First-principles data

Q: What does HSE06@PBE give for B4 magnesium selenide?
A: The computed minimum direct energy gap is 3.562 eV.
When MgSe (zincblende, F-43m) is measured, the band gap is 4.0 eV.

Task: estimate the DFT-LDA result for NbIr₂Al (P4/mmm).
Answer: E_form -0.8 eV atom⁻¹

Task: estimate the GGA-PBEsol result for rock-salt ScSb (Fm-3m).
Answer: ρ_calc 5.651 g/cc, average nearest-neighbor distance ⟨dNN⟩ 2.904 Å, a-axis lattice constant 5.808 Å and average distance from the Sc site to its 6 nearest neighbors 2.904 Å
Experiment gives ScSb (Fm-3m) a = 5.838 Å (diffraction).

Task: estimate the GGA-PBE result for marcasite ruthenium diphosphide.
Answer: computed band-gap energy 0.5 eV
Measurements on it find an optical gap of 0.8 eV (single crystal, 298 K, contains 0.85 wt% Sn from flux, optical absorption edge).

Task: estimate the r²SCAN result for HfNbSi (P3m1) (remark: without LO-TO splitting).
Answer: highest Γ-point phonon frequency 409 cm-1

Q: What does GGA-PBEsol give for MoCoCu2 (P4mm)?
A: The atomic volume is 12 Å3/atom.

Q: What does r²SCAN give for CsCl-type IrAl (-1% biaxial strain in the (001) plane) (remark: doubtful)?
A: The average Fermi velocity is 3.753 10⁵ m/s.

Task: estimate the r²SCAN result for beta-zirconium.
Answer: DOS within ~0.2 eV of EF 1.757 states/eV per atom, average Fermi velocity 4.114 10⁵ m/s, polarization-averaged intraband plasma energy 6.411 eV, directionally averaged resistivity–mean free path product 5.756 10⁻¹⁶ Ω m² and energy with respect to the hexagonal close-packed structure 117.9 meV atom⁻¹

Task: estimate the PET-OMat-S (machine-learned potential) result for ZrHfCN (P4/mmm).
Answer: E_form -1.4 eV atom⁻¹

Task: estimate the GGA-PBEsol result for 1T-LiTiS2 (P-3m1).
Answer: atomic volume 15 Å3/atom
Experimentally, it has a volume of 16.03 Å³/atom (diffraction).

Task: estimate the r²SCAN result for Pb2ZnSe2Te (I4/mmm).
Answer: ρ_calc 7.664 g/cc, average nearest-neighbor distance ⟨dNN⟩ 2.818 Å, a-axis lattice constant 4.294 Å, cell parameter along the c axis 17.98 Å and average distance from the Zn site to its 6 nearest neighbors 2.893 Å

Q: What does GGA-PBE give for rocksalt hafnium carbide (Fm3̄m)?
A: The DOS within ~0.2 eV of EF is 0.141 states/eV per atom.